Task: estimate the PBE result for Mn2MoNi [R-3m].
Answer: largest spin moment on one atom 1.240 μB

Q: What does PBE+U give for B4Cd3Mn3O12 [R3]?
A: The largest spin moment on one atom is 4.610 μB.

Q: What does PBE give for Cr3MnSi4 [R3] (-1.6% biaxial strain in the (0001) plane) (remark: doubtful)?
A: The largest spin moment on one atom is 0.575 μB.

Q: What does PBEsol give for MnNiO6Ti2 [R3] (remark: not the ground state)?
A: The largest spin moment on one atom is 4.198 μB.

Q: What does WC give for CaCu3Pt4O12 [Im-3] (on the lattice of CaCu3Mn4O12)?
A: The largest spin moment on one atom is 0.000 μB.

Task: estimate the PBE+U result for InO8ScV2 [P-3m1].
Answer: largest spin moment on one atom 0.000 μB

Q: What does r2SCAN give for CoFeO6Sr3 [R-3c]?
A: The largest spin moment on one atom is 4.030 μB.

Task: estimate the PBEsol result for O3TiV [R-3] (remark: not the ground state).
Answer: largest spin moment on one atom 1.277 μB

Q: What does PBE give for CNaNi3 [P6/mmm]?
A: The largest spin moment on one atom is 0.000 μB.

Q: What does r2SCAN give for Li2CoGe2O6 [Fdd2]?
A: The largest spin moment on one atom is 2.640 μB.

Task: estimate the WC+U result for O'3-NaNiO2 [C2/m].
Answer: largest spin moment on one atom 1.113 μB
Experiment gives it an ordered moment of 1 μB (monoclinic Jahn-Teller distorted layered structure, powder, for Ni, neutron diffraction).

Q: What does PBE give for Al4Cu3Ti7 [P4mm] (-3% biaxial strain parallel to (001)) (remark: doubtful)?
A: The largest spin moment on one atom is 0.033 μB.

Task: estimate the vdW-DF-cx result for cubic perovskite F3KNi [Pm-3m] (-3% biaxial strain parallel to (001)).
Answer: largest spin moment on one atom 1.522 μB
Experiment gives unstrained F3KNi (perovskite, Pm-3m) an ordered moment of 1.9 μB (for Ni, neutron diffraction).

Q: What does LDA (VWN) give for F3KMn [P4/mmm] (constrained to the KFeF3 lattice)?
A: The largest spin moment on one atom is 4.293 μB.
As measured, F3KMn (Pnma) has an ordered moment of 4.8 μB (for Mn, give or take 0.2, at 10 K, by neutron diffraction, on a powder).

Q: What does r2SCAN give for Ca2Mn2O5 [Pbam] (remark: not the ground state; doubtful)?
A: The largest spin moment on one atom is 3.140 μB.

Task: estimate the r2SCAN result for NaMgNiF6 [P-31c].
Answer: largest spin moment on one atom 2.210 μB

Task: estimate the PBEsol result for rhodochrosite (CMnO3) [R-3c] (-1% biaxial strain parallel to (10-10)).
Answer: largest spin moment on one atom 4.442 μB, energy relative to the unstrained cell 1.274 meV/atom and mean in-plane stress, positive in tension -1.698 GPa
Experimentally, unstrained CMnO3 (calcite, R-3c) has an ordered moment of 5 μB (for Mn).

Q: What does PBE give for SrNiGa3 [Cmcm]?
A: The largest spin moment on one atom is 0.000 μB.

Q: What does PBEsol give for O5RbV2 [Pmmn]?
A: The largest spin moment on one atom is 0.538 μB.

Task: estimate the PBEsol result for NaLi2CuMoSe4 [P-42m] (remark: not the ground state).
Answer: largest spin moment on one atom 1.277 μB

Q: What does PBE+U give for Ag2CrO4V [P2/c]?
A: The largest spin moment on one atom is 2.930 μB.

Q: What does r2SCAN give for F6Li2NaV [P21/c]?
A: The largest spin moment on one atom is 1.860 μB.

Task: estimate the PBEsol+U result for MnO2 [P42nm] (+2% biaxial strain parallel to (001)).
Answer: largest spin moment on one atom 2.842 μB
In the lab, unstrained MnO2 (P42/mnm) shows an ordered moment of 2.34 μB (for Mn).

Task: estimate the PBE+U result for MgMnW2O8 [C2/m].
Answer: largest spin moment on one atom 4.610 μB

Q: What does r2SCAN give for LiHgFeF6 [P-31c]?
A: The largest spin moment on one atom is 4.270 μB.

Q: What does PBE+U give for Co5Li2O14Si4 [P-1]?
A: The largest spin moment on one atom is 2.740 μB.

Task: estimate the PBEsol result for CrLiS2 [C2/m] (+0.8% biaxial strain parallel to (001)).
Answer: largest spin moment on one atom 2.674 μB, energy relative to the unstrained cell 0.859 meV/atom and mean in-plane stress, positive in tension 1.295 GPa
Measurements on unstrained CrLiS2 (P-3m1) find an ordered moment of 2.26 μB (powder, for Cr, neutron diffraction).

Q: What does revTPSS give for O8Ti3V [Immm] ([010] axis strained uniaxially by +1%)?
A: The largest spin moment on one atom is 0.902 μB.

Q: What does PBE+U give for K2NaMn2O4 [Fddd]?
A: The largest spin moment on one atom is 4.270 μB.

Task: estimate the r2SCAN result for FeInO3 [R32].
Answer: largest spin moment on one atom 3.852 μB

Task: estimate the r2SCAN result for CrO4W [Cmmm].
Answer: largest spin moment on one atom 2.990 μB

Q: What does PBE give for FMnSbSr [P4/nmm] (+1.5% biaxial strain parallel to (001))?
A: The largest spin moment on one atom is 4.321 μB.